Calculated properties

- 2H-molybdenum ditelluride (space group No. 194), 2D slab, layer count 1: rev-vdW-DF2 E$_{vac}$ − E$_{CBM}$ 3.96 eV; vs expt.: MoTe2 (P63/mmc): electron affinity 4.14 eV (film, 5.6 nm, UPS valence edge combined with the Tauc gap)
- beta-V2O5 (space group P21/m), sheet, 1 layer: optB88-vdW E$_{vac}$ − E$_{CBM}$ 7.52 eV; vs expt.: V2O5 (Pmmn): electron affinity 6.46 eV
- sodium yttrium fluoride (space group No. 166), (11$\bar{2}$0) slab, 5.7 Å thick film: HSEsol E$_{vac}$ − E$_{CBM}$ 1.28 eV
- GaAlTe$_2$ (gallium aluminum telluride), 2D slab: optB86b-vdW (remark: doubtful) E$_{vac}$ − E$_{CBM}$ 3.49 eV
- monoclinic InSe (space group C2/m), sheet, 1 layer: LDA E$_{vac}$ − E$_{CBM}$ 3.84 eV; vs expt.: InSe (layered, R3m): electron affinity 4.45 eV (few layers)
- CaMg$_2$I$_6$ (calcium magnesium iodide), 2D slab: PBEsol E$_{vac}$ − E$_{CBM}$ 2.85 eV
- hafnium germanate (space group No. 65), (010) slab, 6.7 Å thick film: PBEsol E$_{vac}$ − E$_{CBM}$ 5.73 eV
- Cd$_5$STe$_4$ (space group No. 160), (11$\bar{2}$0) slab, 6.7 Å thick film: PBE E$_{vac}$ − E$_{CBM}$ 3.30 eV
- half-Heusler LuNiSb (space group F-43m), (110) surface, 4.4 Å film: HSE06 E$_{vac}$ − E$_{CBM}$ 2.97 eV
- Y$_2$ScGaN$_4$ (yttrium scandium gallium nitride) (space group No. 160), (11$\bar{2}$0) slab, 6.6 Å thick film: HSE06 E$_{vac}$ − E$_{CBM}$ 1.75 eV
- YScN$_2$ (yttrium scandium nitride) (space group No. 123), (110) slab, 4.7 Å thick film: HSE06 E$_{vac}$ − E$_{CBM}$ 1.96 eV
- tetragonal silicon disulfide, (110) slab, 10.0 Å thick film: PBE+D3(BJ) E$_{vac}$ − E$_{CBM}$ 4.30 eV
- CdHgZnS$_3$ (cadmium mercury zinc sulfide) (space group No. 44), (010) slab, 7.9 Å thick film: LDA E$_{vac}$ − E$_{CBM}$ 4.66 eV
- Cd$_2$PCl (space group No. 156), (11$\bar{2}$0) slab, 6.5 Å thick film: PBE E$_{vac}$ − E$_{CBM}$ 4.12 eV
- AlB$_3$N$_2$P$_2$ (space group No. 8), (010) slab, 6.1 Å thick film: HSE06@PBE E$_{vac}$ − E$_{CBM}$ 3.51 eV
- zinc blende ZnSe (space group No. 216), (110) slab, 12.2 Å thick film: PBE+SOC E$_{vac}$ − E$_{CBM}$ 4.06 eV; vs expt.: electron affinity 4.12 eV ((110) face, photoemission ionisation energy minus band gap)